First-principles data

Within DFT-r2SCAN, orthorhombic CrTi₂O₆ (Cmmm) (remark: the magnetic order is undecided) is found to have a largest site-resolved magnetic moment of 1.90 Bohr magnetons, a saturation magnetization of 0.26 T, an unsigned degree of spin polarisation at EF of 100 % and a min(E_non-FM) − EFM of 1 meV per magnetic atom.

Within r²SCAN+U, monoclinic ZnFe₂(SeO₃)₄ (Pc) is found to have a V/N of 14.1 Å3/atom.

Within DFT-r2SCAN, a (113̄)-oriented monoclinic CsLa₃SnTe₃ surface (P2₁/m) is found to have an E_surf of 0.39 J/m^2.

The (001) surface of KNaGe2O5 (P21/c) was studied in DFT-r2SCAN, where its E_surf equals 0.32 J/m^2.

MnIn(PO4)2 (C2/m) was studied in r²SCAN+U, where its formation energy from the elements equals -2.34 eV/atom.

monoclinic CsGe₆Nb₂₄Te₂₄ (P2/m) was studied in r²SCAN+rVV10, where its Wulff shape elongation equals 6.36, its flatness of the crystal's equilibrium form equals 1.13, its fractional area of the dominant set of symmetry-equivalent faces on the Wulff polyhedron equals 38 %, its average surface energy γ_avg of the Wulff particle equals 0.24 J/m^2, its formation energy at a particle size of 5 nm equals -0.547 eV/atom and its Wadell sphericity of the Wulff polyhedron equals 0.65.

The (01-15) surface of Ti2Se3S (R-3m) was studied in DFT-r2SCAN, where its E_surf equals 0.51 J/m^2.

Within DFT-r2SCAN, orthorhombic LiMgBeSi₂B₁₁ (Cmc2₁) is found to have a net magnetic moment μ of 0.00 Bohr magnetons per atom.

Within DFT-r2SCAN, Hf4Nb4TlSi8Sb4Te4 (Cmmm) is found to have a net magnetic moment μ of 0.00 Bohr magnetons per atom.

Within r²SCAN+U ΔSCF, scaled to measurement, trigonal Rb₂GdScO₄ (P3̄1m) is found to have an est. first 4f-to-5d transition energy of Ce(III) in absorption of 2.00 eV.

Within r²SCAN+rVV10, monoclinic TlPbCdBr₅ (P2₁/c) is found to have a V/N of 32.1 Å3/atom.

monoclinic Sc₃Mg₁₂Si (P2₁/m) was studied in DFT-r2SCAN, where its density ρ equals 2.10 g/cc, its formation energy with respect to competing phases equals 53 meV atom⁻¹, its atomization energy per atom equals 2.42 eV/atom and its density of states at the Fermi level equals 0.48 per eV per atom.

Within r²SCAN+rVV10, a (011̄3)-oriented trigonal Cs₂Au surface (P3̄m1) is found to have a work function of 1.89 eV.

Within r²SCAN+rVV10, tetragonal Mg₂InPN₄ (I4̄2m) is found to have a bulk modulus of 163 GPa.

rhombohedral SbB₃O₆ (R3) was studied in r²SCAN+rVV10, where its self-trapping energy EST for electrons equals 1.67 eV, its depth of the electron polaron state below the conduction band minimum equals 3.93 eV and its EST (electron localised on a metal or metalloid) equals 1.67 eV.

a (123̄2)-oriented rhombohedral YAlO₃ surface (R3̄c) was studied in DFT-r2SCAN, where its E_surf equals 1.63 J/m^2.

Within DFT-r2SCAN, tetragonal Ho₅Ir₄Si₁₀ (P4/mbm) (remark: 4f moments left out) is found to have a net magnetic moment μ of 0.00 Bohr magnetons per atom.

Within DFT-r2SCAN, hexagonal Mo₅Os₄Ir₁₅ (P6̄m2) is found to have a bulk modulus of 374 GPa.

Within r²SCAN+rVV10, a (101̄3)-oriented trigonal InGaSe₃ surface (P31c) is found to have an E_surf of 0.57 J/m^2.

a (001)-oriented monoclinic Ag₁₁Sb surface (C2/m) (slab: large) was studied in DFT-r2SCAN, where its adsorption energy E_ads of Cl at the r2SCAN level equals -0.34 eV, its *CH₃ adsorption energy ΔE from r2SCAN equals 0.97 eV and its r2SCAN adsorption energy of Cl relative to that of CH₃ equals -1.31 eV.

Within DFT-r2SCAN, a (111̄)-oriented monoclinic NaScSi₂O₆ surface (C2/c) is found to have an E_surf of 1.01 J/m^2.

Within DFT-r2SCAN, tetragonal Co₃Ni₂Cu (P4/mmm) is found to have a formation energy from the elements of 0.02 eV/atom.

Within DFT-r2SCAN, monoclinic BaSc₂O₄ (C2/c) is found to have a V/N of 14.0 Å3/atom. In the lab, BaSc2O4 (C2/c) shows a volume of 14.01 Å³/atom (diffraction).

Within DFT-r2SCAN, triclinic KSc₁₇Se₂₅ (P1) is found to have a density ρ of 4.49 g/cc, a formation energy with respect to competing phases of 54 meV atom⁻¹, an atomization energy per atom of 4.99 eV/atom and a density of states at the Fermi level of 0.24 per eV per atom.

Within HSE06, as a correction to r²SCAN+rVV10, a (001)-oriented monoclinic PrBr₂Cl surface (P2₁/m) (remark: 4f levels left out) is found to have a HSE06-calculated ionization energy (IE) of 8.06 eV and an electron affinity χ of the lowest-energy surface calculated with HSE06 of 3.39 eV.

orthorhombic MgZn₄Se₅ (Imm2) was studied in DFT-r2SCAN, where its formation energy from the elements equals -0.94 eV/atom.

monoclinic Y₂NiCu₃ (P2₁/m) was studied in DFT-PBEsol, where its net magnetic moment μ equals 0.00 Bohr magnetons per atom.

orthorhombic LiNiCuIn (Pmmm) was studied in DFT-r2SCAN, where its formation energy from the elements equals -0.09 eV/atom.

Within DFT-r2SCAN, tetragonal Sc₂Rh₃Cd₂ (I4/mmm) is found to have an elastic shear modulus of 50 GPa and a Young modulus of 132 GPa.

Within r²SCAN+rVV10, CaPbTe2 (I41/amd) is found to have a V/N of 33.3 Å3/atom.

a (112)-oriented chalcopyrite MgSnSb₂ surface was studied in r²SCAN+rVV10, where its E_surf equals 0.60 J/m^2.

Within DFT-r2SCAN, CsSc2Se3 (P-3m1) is found to have a bulk modulus of 52 GPa.